{"formula": "As4Se3", "sg": "Pnma", "xc": "r²SCAN+D4", "density [g/cm³]": 4.41, "energy above competing phases [meV/atom]": 15}
{"formula": "Nb3Bi3Sr2O14", "sg": "P-1, no. 2", "case": "gap: HSE06", "xc": "r²SCAN with the gap of HSE06, with independent particles", "thickness for an optical density of 3 at 193 nm [nm]": 95, "film's refractive index n at 193 nm": 2.50, "film's extinction coefficient k at 193 nm": 1.08}
{"formula": "Y2AuGa3", "sg": "P3m1", "xc": "DFT (PBEsol)", "density [g/cm³]": 8.03, "energy above competing phases [meV/atom]": 15, "states at Fermi level [per eV per atom]": 0.24}
{"formula": "ZnBaF4", "sg": "Cmc21, no. 36", "xc": "r²SCAN+rVV10, for one domain at 0 K", "size of the longitudinal piezoelectric coefficient d along c [pC/N]": 10.8}
{"formula": "InAg2BS4", "sg": "I-4, no. 82", "xc": "Boltzmann equation in r²SCAN", "share of the lattice thermal conductivity that is tunnelling between modes at 300 K by the Boltzmann equation in r2SCAN [%]": 20.00, "ratio of the best direction's lattice thermal conductivity to the worst's at 300 K by the Boltzmann equation in r2SCAN": 1.44, "lattice thermal conductivity in its worst direction at 300 K by the Boltzmann equation in r2SCAN [W/(m K)]": 0.50, "mean width of the phonons, as a share of their frequency, at 300 K by the Boltzmann equation in r2SCAN [%]": 4.13, "mean lattice thermal conductivity at 300 K by the Boltzmann equation in r2SCAN [W/(m K)]": 0.65, "mean lattice thermal conductivity in r2SCAN at 300 K in grains of 20 nm [W/(m K)]": 0.511}
{"formula": "SnInNaO4", "sg": "Pmc21, no. 26", "xc": "hybrid DFT (HSE06)", "computed least direct gap [eV]": 3.43, "computed band gap with spin-orbit coupling [eV]": 3.41}
{"formula": "ordered Sr0.5Ca0.5O2", "sg": "C2, no. 5", "xc": "DD-RSH-CAM with spin-orbit coupling", "computed excess of the least direct gap over the band gap by DD-RSH-CAM [eV]": 0.53}
{"formula": "LiKGeF6", "sg": "P312, no. 149", "xc": "r²SCAN+rVV10", "computed least direct gap [eV]": 7.43}
{"formula": "Zn2GeSe4", "sg": "I-42m, no. 121", "xc": "ensemble Monte Carlo (on r²SCAN's valleys corrected by HSE06)", "fall of the electrons' velocity between the field of its maximum and twice that field [%]": 14, "maximum drift velocity of electrons [10⁷ cm/s]": 0.55, "field at which electrons reach 90% of their maximum velocity [kV/cm]": 20, "electron mobility along the field by Monte Carlo [cm²/(V s)]": 340, "mean energy of electrons at 100 kV/cm [eV]": 0.157, "mean velocity of electrons over their first 50 nm at 100 kV/cm [10⁷ cm/s]": 0.52}
{"formula": "ZnAlAsSe", "sg": "R3m", "xc": "strained cells' stresses (r²SCAN)", "longitudinal modulus, as AMSET was given it [GPa]": 120}
{"formula": "(10-17) Al2Zn3Te6 surface", "sg": "R3, no. 146", "xc": "r²SCAN+rVV10", "surface energy [J/m²]": 0.5}
{"formula": "ScMgIn", "sg": "P63/mmc", "xc": "DFT (r2SCAN)", "shear modulus [GPa]": 39, "Young's modulus [GPa]": 96}
{"formula": "AuCuTe3", "sg": "C2/c, no. 15", "xc": "r²SCAN, with independent particles", "film's extinction coefficient k at 365 nm": 1.81, "film's refractive index n at 365 nm": 2.58}
{"formula": "Th2AsN2", "sg": "P-3m1", "xc": "DFT (r2SCAN)", "phonon-limited resistivity at 300 K [μΩ cm]": 228}
{"formula": "Pt2NaSe3", "sg": "P63mc, no. 186", "xc": "strained cells' levels (r²SCAN, without spin-orbit coupling)", "electrons' deformation potential [eV]": 0.8}
{"formula": "Ca2MgWO6", "sg": "P21/c", "xc": "r²SCAN+rVV10", "volume [Å³ per atom]": 11, "expt.": "volume = 11.60 Å³/atom (293 K, diffraction)"}
{"formula": "ZnCa3O", "sg": "R-3c, no. 167", "xc": "r²SCAN+rVV10", "formation energy [eV per atom]": -1.4}
{"formula": "In2ScS4", "sg": "C2/m, no. 12", "case": "gap: HSE06, wavelength: 470, height: 94", "xc": "r²SCAN with the gap of HSE06, with independent particles", "highest principal refractive index at 470 nm": 3.12}
{"formula": "Cd2Cu", "sg": "Fddd, no. 70", "xc": "DFT (r2SCAN)", "magnetic moment [μB per atom]": 0.0}
{"formula": "MnTbSi", "sg": "Pnma, no. 62", "xc": "r²SCAN, with independent particles", "film's extinction coefficient k at 193 nm": 2.04, "film's refractive index n at 193 nm": 1.68, "thickness for an optical density of 3 at 193 nm [nm]": 53}
{"formula": "NaH3Se2O6", "sg": "P21/c, no. 14", "xc": "r²SCAN+rVV10", "volume [Å³ per atom]": 11}
{"formula": "(11-20) ordered Ga0.5Al0.5Sb surface", "sg": "R3m, no. 160", "xc": "DFT (r2SCAN)", "surface energy [J/m²]": 0.6}
{"formula": "cubic NiGdSb", "xc": "DFT (r2SCAN)", "formation energy [eV per atom]": -0.9}
{"formula": "MnLaC", "sg": "P4/nmm, no. 129", "xc": "r²SCAN+rVV10", "remark": "the magnetic order is undecided", "largest atomic moment [μB]": 1.80, "magnetisation [T]": 0.39, "size of the spin polarisation at Fermi level [%]": 28, "lead of parallel spins over the best other order [meV per magnetic atom]": 5}
{"formula": "KSnAs", "sg": "P63mc", "xc": "HSE06+D3", "formation energy [eV per atom]": -0.5}
{"formula": "ErPm3", "sg": "P63/mmc, no. 194", "xc": "r²SCAN, at 300 K with vibrations", "volume at 300 K with vibrations by r2SCAN [Å³ per atom]": 34.56}
{"formula": "Cr2AgYO8", "sg": "I-4m2, no. 119", "xc": "r²SCAN+U", "shear modulus [GPa]": 29, "Young's modulus [GPa]": 79}
{"formula": "Ti6C3O2", "sg": "C2/m, no. 12", "xc": "phonons alone in r²SCAN, at 300 K", "mean free path of electrons at 300 K in r2SCAN, with any correction for spin-orbit coupling [nm]": 8.1, "phonon-limited resistivity at 300 K [μΩ cm]": 29.14}
{"formula": "ZnCo2Si", "sg": "P4/mmm, no. 123", "xc": "DFT (PBEsol)", "volume [Å³ per atom]": 11}
{"formula": "TmBO3", "sg": "Ama2, no. 40", "xc": "DFT (r2SCAN)", "volume [Å³ per atom]": 11, "expt.": "TmBO3 (P63/mcm): volume = 10.88 Å³/atom (diffraction)"}
{"formula": "half-Heusler PtYSb", "case": "temperature: 300", "xc": "hybrid DFT (HSE06)", "lattice thermal conductivity along c at 300 K by the Boltzmann equation in HSE06 [W/(m K)]": 5.11}
{"formula": "NbCu3Te2Se2", "sg": "Cmm2, no. 35", "xc": "hybrid DFT (HSE06)", "magnetic moment [μB per atom]": 0.0}